Simulation summary

1. BeGeN2 (Pmc21, no. 26): r2SCAN mean atomic volume 9.2 Å³ per atom
2. yttrium orthotantalate (YTaO4) (I41/amd, no. 141): r2SCAN mean atomic volume 14.6 Å³ per atom; vs lab value: YTaO4 (P2/c): volume = 12.25 Å³/atom (diffraction)
3. Sr4Au2BiAs (P4/mmm, no. 123): r2SCAN+rVV10 mean atomic volume 28.9 Å³ per atom
4. Mg3Ta6O11 (P-3m1, no. 164): r2SCAN mean atomic volume 11.8 Å³ per atom
5. LiHf3N4 (I4/mmm): r2SCAN mean atomic volume 11.1 Å³ per atom
6. Ti3AgN (Pm-3m, no. 221): r2SCAN mean atomic volume 14.1 Å³ per atom
7. antimony telluride iodide (SbTeI) (C2/m, no. 12): r2SCAN+rVV10 mean atomic volume 35.7 Å³ per atom; vs lab value: volume = 34.63 Å³/atom (diffraction)
8. MgNi2Ge (Fm-3m, no. 225): PBEsol mean atomic volume 12.4 Å³ per atom
9. barium carbonate (BaCO3) (R3m, no. 160): HSE06 mean atomic volume 15.3 Å³ per atom; vs lab value: BaCO3 (Pnma): volume = 15.23 Å³/atom (diffraction)
10. orthorhombic indium(II) sulfide: HSEsol mean atomic volume 23.5 Å³ per atom; vs lab value: volume = 23.29 Å³/atom (diffraction)
11. Mn10FeGe9N20 (I-4, no. 82): r2SCAN mean atomic volume 11.7 Å³ per atom
12. Nd2AlO3 (Immm, no. 71): PBEsol mean atomic volume 13.7 Å³ per atom
13. CaBi2O6 (P-31m, no. 162): r2SCAN mean atomic volume 14.7 Å³ per atom
14. Ca4Ta3NbN8 (R-3m, no. 166): r2SCAN mean atomic volume 12.0 Å³ per atom
15. Cs2KAg (P21/m, no. 11): r2SCAN mean atomic volume 68.8 Å³ per atom
16. LaSc2RhTe6 (Cmc21): HSE06 mean atomic volume 32.8 Å³ per atom
17. Hg2ZnS3 (Imm2): r2SCAN+rVV10 mean atomic volume 23.3 Å³ per atom
18. MgAl14O18(NO3)2(OH)6 (R-3, no. 148): r2SCAN+rVV10 mean atomic volume 8.7 Å³ per atom
19. Hg2WO4 (C2/c): HSE06 mean atomic volume 16.8 Å³ per atom
20. MgZn2NF3 (P4/mmm, no. 123): r2SCAN mean atomic volume 10.9 Å³ per atom
21. Co5Si9P (I-4, no. 82): r2SCAN mean atomic volume 12.4 Å³ per atom
22. NiTaN2 (C2/m, no. 12): r2SCAN mean atomic volume 12.2 Å³ per atom
23. Ni2AlGe2 (P3m1, no. 156): r2SCAN+rVV10 mean atomic volume 13.7 Å³ per atom
24. CaSnWO6 (P312, no. 149): r2SCAN mean atomic volume 13.3 Å³ per atom
25. CuAgAsP3 (P21/c): r2SCAN+rVV10 mean atomic volume 17.8 Å³ per atom
26. C49 zirconium disilicide: r2SCAN mean atomic volume 16.8 Å³ per atom; vs lab value: volume = 16.79 Å³/atom (diffraction)
27. Be2AlPN4 (I-42m, no. 121): HSE06 mean atomic volume 8.3 Å³ per atom
28. BaAg4Cd (P6/mmm, no. 191): PBEsol mean atomic volume 23.6 Å³ per atom
29. B19C2N19 (R3m, no. 160), spin-restricted: HSE06 mean atomic volume 5.8 Å³ per atom
30. TiN3 (P4/nmm, no. 129): r2SCAN mean atomic volume 12.4 Å³ per atom
31. copper sesquioxide (Cu2O3) (I-4m2, no. 119): r2SCAN mean atomic volume 11.0 Å³ per atom
32. W2Si3As3Se4 (P-6, no. 174): r2SCAN+rVV10 mean atomic volume 22.7 Å³ per atom